Calculated properties

Q: What does r2SCAN give for MgCuP [P4/nmm, no. 129]?
A: The formation energy is -0.5 eV atom⁻¹.

Task: estimate the r2SCAN result for TiMo5Sb2 [P-4m2, no. 115].
Answer: density of states within about 0.2 eV of the Fermi energy 0.533 states/eV per atom

Q: What does r2SCAN give for Mg2In2O5 [R3m, no. 160] (remark: without LO-TO splitting)?
A: The highest Γ-point phonon frequency is 685 cm-1.

Q: What does r2SCAN give for LuIr [P63/mmc, no. 194] (uniaxial [0001] strain of -2.4%)?
A: The cell volume per atom is 22 A^3/atom.
Experimentally, unstrained LuIr (Pm-3m) has a volume of 18.50 Å³/atom (diffraction).

Task: estimate the PBEsol result for SrSnTe2 [Cm, no. 8].
Answer: cell volume per atom 34 A^3/atom

Q: What does r2SCAN give for YNiIn [P-62m, no. 189]?
A: The theoretical density is 7.258 g/cm³, the mean NN distance is 2.787 angstrom, the lattice constant a is 7.431 angstrom, the lattice parameter c is 3.766 angstrom and the average first-shell bond length around the Ni site is 2.836 angstrom.
Experimentally, it has a = 7.486, c = 3.784 Å (Fe2P type).

Task: estimate the PBEsol result for HfPt2O6 [P-31m].
Answer: calculated Eg 1.6 eV

Task: estimate the r2SCAN+D3(BJ)-ATM result for RbSiH2 [C2, no. 5] (+2% (100) biaxial strain).
Answer: cell volume per atom 24 A^3/atom

Q: What does PET-OMAD-S (machine-learned potential) give for CdY4Zn2Al [R-3m]?
A: The lowest zone-centre optic mode frequency (negative when imaginary) is 76.97 cm-1.

Task: estimate the vdW-DF2 result for K2SeCl4 [I4/mmm, no. 139].
Answer: formation energy -1.5 eV atom⁻¹

Q: What does PET-MAD-S 1.6 (machine-learned potential) give for Li2InYSe4 [P2/m, no. 10] (remark: without LO-TO splitting)?
A: The highest Γ-point phonon frequency is 274 cm-1.

Q: What does r2SCAN give for Ni2ZrGe2 [I4/mmm]?
A: The formation energy is -0.6 eV atom⁻¹.